Simulation summary

* Ba2TlPCl2 in P-6m2, no. 187: r²SCAN mean atomic volume 34.8 Å^3/atom
* In4Al3P5As2 in R3m, no. 160, +1% uniaxial strain along [11-20]: HSE06 mean atomic volume 24.2 Å^3/atom
* Y4TiN5 in I4/m, no. 87: PBEsol mean atomic volume 13.2 Å^3/atom
* Y4Cu2ZnGa in R-3m, no. 166: r2SCAN+rVV10 mean atomic volume 21.6 Å^3/atom
* VMnCo4Ga2 in R3m, no. 160, R3m order with 75% unlike pairs: r²SCAN (remark: doubtful) mean atomic volume 11.7 Å^3/atom
* As2TeSeBr2 in Pm: rev-vdW-DF2 mean atomic volume 27.9 Å^3/atom
* La3AuGa5 in P-62m: r²SCAN mean atomic volume 23.3 Å^3/atom
* Cr5B3 in I4/mcm, +0.75% biaxial strain in the (001) plane: PET-MAD-S 1.6 (machine-learned potential) mean atomic volume 9.1 Å^3/atom; vs experimental value: unstrained Cr5B3 (I4/mcm): volume 9.91 Å³/atom (diffraction)